Computed values

DFT-r2SCAN gives Pt$_{3}$BaSe$_{4}$ (No. 83) an average volume per atom of 23.2 Å^3/atom.

When AgTlI2 (I4/mcm) is measured, the volume is 33.30 Å³/atom (diffraction). r2SCAN+rVV10 predicts that AgTlI$_{2}$ (No. 140) has an average volume per atom of 33.1 Å^3/atom.

r2SCAN+rVV10 gives zinc-blende AlP (No. 216) an average volume per atom of 20.5 Å^3/atom.

DFT-HSE06 gives ordered Rb$_{3.5}$Na$_{0.5}$ZnO$_{3}$ (No. 2) a calculated smallest direct band-gap energy E$_{g}$,dir of 3.21 eV.